Computed values

crystal	symmetry	case	expt.	method	remark	result
CoFe	Cmmm	(100) surface, 4.2 Å film	-	PBEsol	-	surface energy σ 2.97 J m⁻²
orthorhombic Al₂Ga	Immm, no. 71	(001) facet, 4.3 Å thick layer	-	PBE	-	average nearest-neighbor distance ⟨d_NN⟩ 2.909 Å; distance between the top and bottom atomic planes of the slab 2.907 Å; smallest interatomic separation 2.907 Å
Ga6TeSe3S2	Cm	-	-	r2SCAN+rVV10	doubtful: it includes the strain energy of another functional's geometry	formation energy from the elements -0.66 eV/atom
PbF2	P212121	(001) surface, 12.1 Å film	-	PBEsol	-	ionization energy 6.44 eV
CrB-type NbB	Cmcm	(001) surface, 7.9 Å film	-	r2SCAN	-	surface energy σ 3.33 J m⁻²
triclinic GeO₈SiSnZr	P-1, no. 2	-	-	vdW-DF-cx	doubtful: it includes the strain energy of another functional's geometry	mixing energy relative to SnGe₂SiO₈ and Zr₂SnSiO₈ in the P-1 structure 1.070 meV per atom
rhombohedral Bi₂FeO₆Sc	R3, no. 146	-	-	SCAN	-	highest spin moment of any atom 4.100 μ_B
hexagonal Ag₃Sn	P-6m2, no. 187	Sn-site Bi (BiSn), with 25% bismuth	-	PBEsol	-	electronic DOS in a window of about ±0.4 eV centered on the Fermi energy 0.305 states/eV per atom
L12 TiCo3	Pm-3m	Mo substituting for Ti, 1 in 8	-	PBEsol	-	electronic DOS in a window of about ±0.4 eV centered on the Fermi energy 1.257 states/eV per atom; total magnetization of the cell 0.006 μ_B; highest spin moment of any atom 0.000 μ_B
trigonal C₂NZr₃	P-31m, no. 162	-	-	PBE	-	electronic DOS in a window of about ±0.4 eV centered on the Fermi energy 0.320 states/eV per atom
cubic CoScTe	P-43m, no. 215	neutral Co on the Sc site (CoSc) (4-fold site), pure-element reservoirs, 24-atom supercell	-	MACE-MPA-0 (machine-learned potential)	-	formation enthalpy 2.74 eV
α-mercurous molybdate	-	sheet, 2L	-	rev-vdW-DF2	-	calculated minimum vertical band gap 2.122 eV
AgTeSe2	I4/mmm	-	-	r2SCAN+D4	-	formation energy from the elements -0.01 eV/atom
monoclinic ordered Cs₀.₅Li₀.₅HO	Pm, no. 6	-	-	HSE06@PBE	-	calculated energy band gap 4.73 eV
tetragonal yttrium oxytelluride (Y₂O₂Te)	I4/mmm, no. 139	(100) facet, 3.9 Å thick layer	-	LDA	doubtful: it includes the strain energy of another functional's geometry	surface energy σ 1.07 J m⁻²
rhombohedral FeO₆Sb₂Sc	R3m, no. 160	-	-	PBEsol	not the ground state	formation energy from the elements -1.84 eV/atom
monoclinic ordered Hf₀.₅Zr₀.₅O₂	Pc, no. 7	neutral vacant O site (VO) (site 1 of 4), pure-element reservoirs, 24-atom supercell	-	PBEsol	doubtful: it includes the strain energy of another functional's geometry	formation enthalpy 6.36 eV
wurtzite CdTe	P63mc	(10-10) surface, 16.2 Å film	CdTe (zinc blende, F-43m): electron affinity 4.28 eV (300 K)	PBE	-	electron affinity χ 4.24 eV
triclinic ordered Cs₀.₅K₀.₅TlO	P-1, no. 2	-	-	PBEsol	-	volume per atom 25.7 Å^3/atom
ScInAlGaN4	Pm	-	-	PBE	-	mean nearest-neighbour (NN) distance of gallium for a coordination number of 4 1.998 Å; mean nearest-neighbour (NN) distance of aluminum for a coordination number of 4 1.933 Å
Heusler AlMn₂V	Fm-3m, no. 225	(110) facet, 8.2 Å thick layer	-	PBE	doubtful	net magnetization 0.76 μ_B/atom
tetragonal ordered W₀.₅Mo₀.₅Si₂	P4/mmm, no. 123	(110) facet, 6.8 Å thick layer	-	PBE	-	electronic DOS in a window of about ±0.2 eV centered on the Fermi energy 0.645 states/eV per atom
rutile germanium dioxide	P4₂/mnm, no. 136	(100) facet, 11.1 Å thick layer	bulk GeO2 (rutile, P42/mnm): band gap 4.68 eV (10 K, optical absorption)	PBE+D3	-	calculated minimum vertical band gap 2.101 eV
tetragonal LiZr	P4/nmm, no. 129	(100) facet, 4.5 Å thick layer	-	LDA	-	electronic DOS in a window of about ±0.2 eV centered on the Fermi energy 1.091 states/eV per atom